PBEsol run on CuZn (R-3m) finished: lattice parameter along the a axis = 2.625 Å, length of lattice vector c = 12.49 Å, mass density = 8.617 g/cm^3, mean nearest-neighbour (NN) spacing = 2.575 Å, minimum nearest-neighbour distance for Cu = 2.575 Å [experiment: CuZn (zhanghengite, Pm-3m): density 8.32 g/cm³ (calculated from X-ray cell)]
PBEsol run on ordered Sc0.6Al0.4N (I4/mmm, No. 139) finished: lattice parameter along the a axis = 3.075 Å, length of lattice vector c = 21.59 Å, mass density = 4.211 g/cm^3, mean nearest-neighbour (NN) spacing = 2.112 Å, distance from nitrogen to the closest atom in its first coordination shell = 2.087 Å, maximum first-shell N–neighbour separation r_max = 2.314 Å
PBEsol run on CeLaRu4 (F-43m, No. 216), at 12 GPa finished: lattice parameter along the a axis = 7.375 Å, mass density = 11.32 g/cm^3, mean nearest-neighbour (NN) spacing = 2.755 Å, distance from ruthenium to the closest atom in its first coordination shell = 2.603 Å, maximum first-shell Ru–neighbour separation r_max = 2.611 Å, relative volume change = -5.853 %
r2SCAN run on Sr2ZrSnO6 (I4/m, No. 87) finished: lattice parameter along the a axis = 5.742 Å, length of lattice vector c = 8.277 Å, mass density = 5.855 g/cm^3, mean nearest-neighbour (NN) spacing = 2.174 Å, distance from oxygen to the closest atom in its first coordination shell = 2.058 Å, maximum first-shell O–neighbour separation r_max = 2.086 Å
PBEsol run on In2GaTe2Se (P3m1, No. 156) finished: lattice parameter along the a axis = 4.219 Å, length of lattice vector c = 10.19 Å, mass density = 6.700 g/cm^3, mean nearest-neighbour (NN) spacing = 2.935 Å, distance from indium to the closest atom in its first coordination shell = 2.873 Å, maximum first-shell In–neighbour separation r_max = 3.073 Å
PBEsol run on Sc3InAl3N7 (I4mm, No. 107) finished: lattice parameter along the a axis = 3.103 Å, length of lattice vector c = 30.05 Å, mass density = 4.920 g/cm^3, mean nearest-neighbour (NN) spacing = 2.046 Å, distance from indium to the closest atom in its first coordination shell = 2.197 Å, maximum first-shell In–neighbour separation r_max = 2.392 Å
PBE run on Ga2Al5P2As5 (R3m), -3% uniaxial strain along [1-100] finished: lattice parameter along the a axis = 3.931 Å, length of lattice vector c = 69.05 Å, mass density = 3.758 g/cm^3, mean nearest-neighbour (NN) spacing = 2.421 Å, distance from aluminum to the closest atom in its first coordination shell = 2.386 Å, maximum first-shell Al–neighbour separation r_max = 2.479 Å
PBEsol run on TaNbMo3 (Cm, No. 8), [010] axis strained uniaxially by -2% finished: lattice parameter along the a axis = 10.12 Å, b = 3.113 Å, length of lattice vector c = 7.136 Å, mass density = 11.66 g/cm^3, mean nearest-neighbour (NN) spacing = 2.724 Å, distance from tantalum to the closest atom in its first coordination shell = 2.743 Å
PBE run on ordered Co2Hf0.5Zr0.5Si2 (Cmmm, No. 65), [010] axis strained uniaxially by -3% finished: lattice parameter along the a axis = 5.334 Å, b = 9.347 Å, length of lattice vector c = 5.335 Å, mass density = 7.713 g/cm^3, mean nearest-neighbour (NN) spacing = 2.363 Å, distance from zirconium to the closest atom in its first coordination shell = 2.904 Å
PBE+U run on Cs2KCrO3 (P213) finished: lattice parameter along the a axis = 9.049 Å
PBEsol run on InGa3Al2N6 (P3m1), -0.75% biaxial strain in the (0001) plane finished: lattice parameter along the a axis = 3.186 Å, length of lattice vector c = 15.80 Å, mass density = 5.522 g/cm^3, mean nearest-neighbour (NN) spacing = 1.933 Å, distance from nitrogen to the closest atom in its first coordination shell = 1.868 Å, maximum first-shell N–neighbour separation r_max = 2.168 Å
PBEsol run on Ga2AlAsSb2 (P3m1, No. 156) finished: lattice parameter along the a axis = 4.220 Å, length of lattice vector c = 10.35 Å, mass density = 5.043 g/cm^3, mean nearest-neighbour (NN) spacing = 2.550 Å
PBE+D3(BJ) run on ordered SnSe1.25S0.75 (Cm, No. 8), [001] axis strained uniaxially by +3% finished: lattice parameter along the a axis = 13.03 Å, b = 7.532 Å, length of lattice vector c = 6.128 Å, mass density = 5.332 g/cm^3, mean nearest-neighbour (NN) spacing = 2.651 Å, distance from sulfur to the closest atom in its first coordination shell = 2.602 Å
PBEsol run on La2TiFeO6 (P4/mmm, No. 123), at 5 GPa finished: lattice parameter along the a axis = 3.840 Å, length of lattice vector c = 7.546 Å, mass density = 7.127 g/cm^3, mean nearest-neighbour (NN) spacing = 2.040 Å, average Fe-site bond length (6 nearest neighbors) = 1.903 Å
PBEsol run on ZrTaCu2 (P4mm, No. 99), under biaxial strain of +3% in the (001) plane finished: lattice parameter along the a axis = 4.587 Å, length of lattice vector c = 9.025 Å, mass density = 10.47 g/cm^3, mean nearest-neighbour (NN) spacing = 2.703 Å, distance from copper to the closest atom in its first coordination shell = 2.650 Å, maximum first-shell Cu–neighbour separation r_max = 3.297 Å
PBE+D3(BJ) run on In4P3Cl3 (P-1, No. 2) finished: lattice parameter along the a axis = 4.147 Å, b = 6.803 Å, length of lattice vector c = 8.720 Å, mass density = 4.457 g/cm^3, mean nearest-neighbour (NN) spacing = 2.545 Å, distance from chlorine to the closest atom in its first coordination shell = 2.619 Å
PBEsol run on SrPbHf2O6 (I-42m) finished: lattice parameter along the a axis = 5.724 Å, length of lattice vector c = 8.268 Å, mass density = 9.168 g/cm^3, mean nearest-neighbour (NN) spacing = 2.177 Å
LDA run on ordered PbS0.6Te0.4 (I4/mmm, No. 139), under biaxial strain of +1.5% in the (110) plane finished: lattice parameter along the a axis = 4.345 Å, length of lattice vector c = 30.70 Å, mass density = 7.949 g/cm^3, mean nearest-neighbour (NN) spacing = 2.953 Å, distance from tellurium to the closest atom in its first coordination shell = 3.059 Å, maximum first-shell Te–neighbour separation r_max = 3.326 Å
PBE+U run on RbK2VF7 (P4/mbm, No. 127) finished: lattice parameter along the a axis = 8.153 Å, length of lattice vector c = 5.751 Å
PBEsol run on Be2Zn3S4Se (R3m, No. 160) finished: lattice parameter along the a axis = 3.683 Å, length of lattice vector c = 45.37 Å, mass density = 3.939 g/cm^3, mean nearest-neighbour (NN) spacing = 2.197 Å, distance from beryllium to the closest atom in its first coordination shell = 2.081 Å, maximum first-shell Be–neighbour separation r_max = 2.250 Å
PBE run on RbLaS2 (R-3m, No. 166), under biaxial strain of +1% in the (0001) plane finished: lattice parameter along the a axis = 4.368 Å, length of lattice vector c = 22.88 Å, mass density = 3.802 g/cm^3, mean nearest-neighbour (NN) spacing = 3.055 Å, distance from lanthanum to the closest atom in its first coordination shell = 2.932 Å, maximum first-shell La–neighbour separation r_max = 2.932 Å [experiment: unstrained RbLaS2 (R-3m): a = 4.296 Å (X-ray diffraction)]
PBE run on Ir2RhNiAl4 (P4mm, No. 99), under biaxial strain of +0.75% in the (001) plane finished: lattice parameter along the a axis = 3.007 Å, length of lattice vector c = 11.79 Å, mass density = 10.18 g/cm^3, mean nearest-neighbour (NN) spacing = 2.575 Å, distance from iridium to the closest atom in its first coordination shell = 2.613 Å, maximum first-shell Ir–neighbour separation r_max = 3.040 Å
rev-vdW-DF2 run on TlInGeCl3I3 (R3m, No. 160) finished: lattice parameter along the a axis = 7.598 Å, length of lattice vector c = 17.47 Å, mass density = 5.012 g/cm^3, mean nearest-neighbour (NN) spacing = 2.718 Å, distance from germanium to the closest atom in its first coordination shell = 2.333 Å, maximum first-shell Ge–neighbour separation r_max = 2.333 Å
PBEsol run on ordered Ge1.5Si1.5N4 (R-3m, No. 166) finished: lattice parameter along the a axis = 5.633 Å, length of lattice vector c = 13.88 Å, mass density = 5.412 g/cm^3, mean nearest-neighbour (NN) spacing = 1.884 Å